DFT results

Heusler Ni2ZrGa (space group Fm-3m) by r²SCAN+rVV10 => E_form -0.55 eV/atom
cubic Zr2O (space group Pn-3m, #224), treated as non-magnetic by r²SCAN => E_form -1.73 eV/atom
triclinic Mo3MgS4 (space group P-1, #2), neutral Mo vacancy, molybdenum-rich environment by r²SCAN+rVV10 => E_form 2.37 eV
hexagonal InMgLi (space group P63/mmc, #194) by RPBE => OH adsorption energy using the revised PBE functional of Hammer, Hansen and Nørskov -1.49 eV, RPBE-calculated ΔE_ads(Cl) − ΔE_ads(OH) -0.297 eV
Ba2Pd (space group Pnma) by r²SCAN => E_form -0.37 eV/atom
orthorhombic CuC2N3 (space group Cmcm, #63) by r²SCAN+rVV10 => crystal density 2.83 g/cc, energy above the convex hull of competing phases 346 meV/atom, E_coh per atom 5.33 eV/atom
orthorhombic Al4InSb5 (space group Imm2, #44) by the Wannier-Mott model (on r²SCAN's masses and permittivity) (remark: by the Wannier-Mott model) => theoretical exciton binding energy included in the optical gap 0.02 eV
monoclinic PdSiSe3 (space group C2/m, #12), O in an interstitial position by r²SCAN+rVV10, against HSE06's band edges => acceptor charge transition level referenced to the VBM 1.49 eV, depth ΔE of the deepest defect level from the closer of Ec and Ev 0.34 eV
tetragonal SnRbTe2 (space group I4/mcm, #140), (112) slab by r²SCAN => surface energy 0.12 J m-2
AcMgGa2 (space group Pnma) by r²SCAN => bulk elastic modulus 58 GPa
monoclinic Bi3Te2S2 (space group C2/m, #12) by r²SCAN+rVV10 => net magnetic moment μ 0.00 μ_B/atom
cubic Os2ZrHf (space group Fm-3m, #225) by r²SCAN+rVV10 => theoretical VBM–CBM gap 0.00 eV
trigonal Ta2Sr4O9 (space group P-3c1, #165) by HSE06 => volume 15.3 Å^3/atom
Fe2AsS3 (space group Pm) by r²SCAN => volume 14.2 Å^3/atom
tarbuttite (Zn2PO5H) by r²SCAN+rVV10 => volume 10.6 Å^3/atom [measured: volume = 10.82 Å³/atom (diffraction)]
MnNi6As (space group P4/mmm) by r²SCAN => E_form -0.17 eV/atom
rhombohedral NiPbSr3O6 (space group R-3c, #167) by r²SCAN => highest magnetic moment on any atom 1.61 μB, net magnetization 0.00 T, E(lowest non-FM order) − E(FM) -2 meV per magnetic atom
rhombohedral In4CdSb4Se (space group R3m, #160) by r²SCAN+rVV10 => volume 33.5 Å^3/atom
MgHgCd2S4 (space group Pmn21) by r²SCAN+rVV10 => volume 24.5 Å^3/atom
monoclinic CsSb2F7 (space group C2/c, #15), (11-1) slab by r²SCAN+rVV10 => ionisation energy 7.09 eV
rhombohedral AlCdSbTe (space group R3m, #160), bands: hse06, direction: fastest, kelvin: 300, field: 100, length: 50 by ensemble Monte Carlo (on r²SCAN's valleys corrected by HSE06) => peak drift velocity vp of electrons 0.73 10⁷ cm/s, electric field to reach 90% of the maximum electron drift velocity 41 kV/cm, drop in electron drift velocity from its peak to its value at twice the peak field 6 %, electron drift velocity at 100 kV/cm 0.72 10⁷ cm/s, average electron energy at 100 kV/cm 0.296 eV, transient electron drift velocity averaged over the initial 50 nm at 100 kV/cm 1.29 10⁷ cm/s
orthorhombic CdMg4Se5 (space group Cmc21, #36) by HSE06 => theoretical VBM–CBM gap 3.15 eV
β1-NiZn (space group P4/mmm) by r²SCAN => rms electron velocity at the Fermi level 8.27 10⁵ m/s, ħω_p,a 5.52 eV, ωp,b 5.52 eV, c-axis plasma frequency 8.07 eV
tetragonal HfS (space group P4/nmm, #129) by r²SCAN => shear modulus μ 76 GPa, modulus of elasticity 191 GPa
BeZnSn2As4 (space group I-4) by the study of doping limits (r²SCAN, against HSE06's band edges) => n-type doping limit below the CBM 0.05 eV, lowest Fermi level attainable by p-type doping, referenced to the VBM -0.27 eV
LaB2C (space group R-3m) by r²SCAN => surface formation energy of the most favourable termination of the easiest face at the C-rich extreme 0.57 J m-2, WF of the most easily formed facet in its most stable termination at the carbon-rich chemical potential limit 3.28 eV
CrB-type VB, (010) slab by r²SCAN => E_vac − EF 3.81 eV
MgCl4 (space group R-3m) by r²SCAN+rVV10 => crystal density 2.16 g/cc, energy above the convex hull of competing phases 43 meV/atom, E_coh per atom 2.79 eV/atom
La6Ir3Zn (space group P21/m) by r²SCAN => E_form -0.64 eV/atom
cubic FeLaNaH6 (space group F-43m, #216) by r²SCAN => net magnetic moment μ 0.00 μ_B/atom
Sc2In4O9 (space group P-3c1), (0001) surface by r²SCAN => surface energy 1.37 J m-2
tetragonal Au2Er (space group I4/mmm, #139) by r²SCAN => shear modulus μ 45 GPa, modulus of elasticity 119 GPa